Cd7Sn in P4/mmm
functional: r2SCAN
unit-cell edge length a: 4.479 Å
c-axis lattice parameter: 9.007 Å
theoretical density: 8.324 g/cm3
average nearest-neighbor distance: 3.128 Å

Hf2WMoN4 in C2/m, at 3 GPa
functional: r2SCAN
unit-cell edge length a: 12.64 Å
unit cell dimension b: 2.931 Å
c-axis lattice parameter: 5.079 Å
theoretical density: 13.35 g/cm3
average nearest-neighbor distance: 2.211 Å
shortest center-to-vertex distance in the Hf coordination polyhedron: 2.238 Å

Co1 Ir1 Si2 in P2$_{1}$, No. 4, +1% uniaxial strain parallel to [100]
functional: PBEsol
unit-cell edge length a: 4.607 Å
unit cell dimension b: 4.581 Å
c-axis lattice parameter: 4.558 Å
theoretical density: 10.61 g/cm3
average nearest-neighbor distance: 2.361 Å
shortest center-to-vertex distance in the Co coordination polyhedron: 2.326 Å

Ba5Mg4Eu4 in I4/m
functional: PBE+U
unit-cell edge length a: 14.45 Å
c-axis lattice parameter: 5.806 Å

BaSrHfTiO6 in Pmm2
functional: PBE
unit-cell edge length a: 5.733 Å
unit cell dimension b: 5.737 Å
c-axis lattice parameter: 4.160 Å
theoretical density: 6.641 g/cm3
average nearest-neighbor distance: 2.129 Å

MoCoP in Pnma
functional: PBE
unit-cell edge length a: 5.804 Å
unit cell dimension b: 3.731 Å
c-axis lattice parameter: 6.727 Å

Cu1 Ti1 in P$\bar{6}$m2, No. 187
functional: PBEsol
unit-cell edge length a: 2.649 Å
c-axis lattice parameter: 4.527 Å
theoretical density: 6.725 g/cm3
average nearest-neighbor distance: 2.649 Å
shortest center-to-vertex distance in the Cu coordination polyhedron: 2.649 Å
largest Cu–ligand distance in the first coordination shell: 2.732 Å
measured: Cu1 Ti1 (amorphous): density = 6.25 g/cm³

Si8 Ta1 Ti6 Zr1 in Pmm2, No. 25, under an applied pressure of 4 GPa
functional: r2SCAN
unit-cell edge length a: 3.622 Å
unit cell dimension b: 7.596 Å
c-axis lattice parameter: 8.504 Å
theoretical density: 5.565 g/cm3
average nearest-neighbor distance: 2.614 Å
shortest center-to-vertex distance in the Ti coordination polyhedron: 2.568 Å

ordered Sc$_{0.25}$In$_{0.5}$Ga$_{0.25}$N in Cm, No. 8, under an applied pressure of 7.5 GPa
functional: PBEsol
unit-cell edge length a: 12.33 Å
unit cell dimension b: 3.376 Å
c-axis lattice parameter: 5.848 Å
theoretical density: 6.177 g/cm3
average nearest-neighbor distance: 2.007 Å

Pb2SbTaO6 in P4/mmm, at 8 GPa
functional: PBE
unit-cell edge length a: 4.096 Å
c-axis lattice parameter: 8.256 Å
theoretical density: 9.747 g/cm3
average nearest-neighbor distance: 2.191 Å

Bi1 K1 O6 Ti2 in Amm2, No. 38, under an applied pressure of 8 GPa
functional: PBEsol
unit-cell edge length a: 7.695 Å
unit cell dimension b: 5.427 Å
c-axis lattice parameter: 5.509 Å
theoretical density: 6.348 g/cm3
average nearest-neighbor distance: 1.991 Å
average Ti-site bond length (6 nearest neighbors): 1.943 Å
measured: K0.5Bi0.5TiO3 (alloy, tetragonal, P4mm) at ambient pressure: density = 5.77 g/cm³ (ceramic, 298 K, X-ray density, powder XRD Rietveld)

Cr1 Mg6 Ni3 O12 in R32, No. 155
functional: PBE+U
unit-cell edge length a: 8.863 Å
c-axis lattice parameter: 10.09 Å

TaNbO5 in P2/m
functional: PBE
unit-cell edge length a: 5.756 Å
unit cell dimension b: 3.601 Å
c-axis lattice parameter: 12.06 Å
theoretical density: 4.703 g/cm3
average nearest-neighbor distance: 1.865 Å
angle between the a and c axes of the conventional cell: 90.03 deg

stannite copper zinc germanium sulfide
functional: PBEsol
unit-cell edge length a: 5.257 Å
c-axis lattice parameter: 10.54 Å
theoretical density: 4.486 g/cm3
average nearest-neighbor distance: 2.268 Å
measured: a = 5.342 Å (reported as stannite, Cu/Zn disorder likely, X-ray diffraction), density = 4.354 g/cm³ (stannite, 300 K, X-ray)

B4 Mn3 W3 in Amm2, No. 38, +3% uniaxial strain parallel to [001]
functional: PBEsol
unit-cell edge length a: 3.106 Å
unit cell dimension b: 8.006 Å
c-axis lattice parameter: 8.152 Å
theoretical density: 12.45 g/cm3
average nearest-neighbor distance: 2.109 Å
shortest center-to-vertex distance in the W coordination polyhedron: 2.291 Å

ordered Hg$_{0.25}$Zn$_{0.75}$S$_{0.5}$Te$_{0.5}$ in P3m1, No. 156, -3% equibiaxial strain in (0001)
functional: PBEsol
unit-cell edge length a: 4.009 Å
c-axis lattice parameter: 27.69 Å
theoretical density: 6.172 g/cm3
average nearest-neighbor distance: 2.425 Å
shortest center-to-vertex distance in the Te coordination polyhedron: 2.551 Å
largest Te–ligand distance in the first coordination shell: 2.760 Å

C1 N1 Ti2 in Cm, No. 8
functional: r2SCAN
unit-cell edge length a: 9.586 Å
unit cell dimension b: 4.284 Å
c-axis lattice parameter: 6.056 Å
theoretical density: 5.141 g/cm3
average nearest-neighbor distance: 2.126 Å
angle between the a and c axes of the conventional cell: 108.4 deg

C3 Hf2 N1 Zr2 in R$\bar{3}$m, No. 166, -0.8% equibiaxial strain in (10$\bar{1}$0)
functional: PBE
unit-cell edge length a: 3.297 Å
c-axis lattice parameter: 31.92 Å
theoretical density: 9.831 g/cm3
average nearest-neighbor distance: 2.296 Å
shortest center-to-vertex distance in the Hf coordination polyhedron: 2.301 Å
largest Hf–ligand distance in the first coordination shell: 2.350 Å

FeSi-type RuSi in P213, +1.5% uniaxial strain along [111]
functional: PBE
unit-cell edge length a: 4.747 Å
theoretical density: 8.019 g/cm3
average nearest-neighbor distance: 2.395 Å
shortest center-to-vertex distance in the Ru coordination polyhedron: 2.389 Å
largest Ru–ligand distance in the first coordination shell: 2.936 Å
mean transverse strain ε$_{trans}$: -0.333 %
measured: unstrained RuSi (FeSi type, P213): a = 4.703 Å, density = 8.25 g/cm³

pyrite-type palladium diselenide, -0.8% equibiaxial strain in (111)
functional: PBE
unit-cell edge length a: 6.255 Å
theoretical density: 7.178 g/cm3
average nearest-neighbor distance: 2.495 Å
shortest center-to-vertex distance in the Pd coordination polyhedron: 2.609 Å
largest Pd–ligand distance in the first coordination shell: 2.633 Å
ε$_{⊥}$ (normal to the (111) plane): 0.939 %
measured: unstrained PdSe2 (distorted pyrite-type orthorhombic, Pbca): density = 6.77 g/cm³

GeSi5C5Sn in R3, -2% biaxial strain in the (0001) plane
functional: PBE
unit-cell edge length a: 5.614 Å
c-axis lattice parameter: 16.38 Å
theoretical density: 4.365 g/cm3
average nearest-neighbor distance: 1.935 Å
shortest center-to-vertex distance in the Sn coordination polyhedron: 2.208 Å
largest Sn–ligand distance in the first coordination shell: 2.216 Å

Ge4 Ni2 Pd1 Ru1 in Pm, No. 6, -1.5% equibiaxial strain in (001)
functional: PBEsol
unit-cell edge length a: 5.593 Å
unit cell dimension b: 3.173 Å
c-axis lattice parameter: 6.314 Å
theoretical density: 9.121 g/cm3
average nearest-neighbor distance: 2.393 Å
shortest center-to-vertex distance in the Ni coordination polyhedron: 2.397 Å

I2 O1 Sr2 in Ibam, No. 72, -0.5% equibiaxial strain in (100)
functional: PBE
unit-cell edge length a: 7.819 Å
unit cell dimension b: 12.97 Å
c-axis lattice parameter: 6.510 Å
theoretical density: 4.476 g/cm3
average nearest-neighbor distance: 2.798 Å
shortest center-to-vertex distance in the Sr coordination polyhedron: 2.394 Å
measured: I2 O1 Sr2 (Ibam): a = 7.412, b = 12.955, c = 6.475 Å (173 K, diffraction, on the paper's own axes)

ordered W$_{0.75}$Mo$_{0.25}$O$_{3}$ in P4, No. 75, -2% uniaxial strain parallel to [001]
functional: PBE
unit-cell edge length a: 5.327 Å
c-axis lattice parameter: 7.889 Å
theoretical density: 6.226 g/cm3
average nearest-neighbor distance: 1.836 Å
shortest center-to-vertex distance in the Mo coordination polyhedron: 1.737 Å
largest Mo–ligand distance in the first coordination shell: 1.908 Å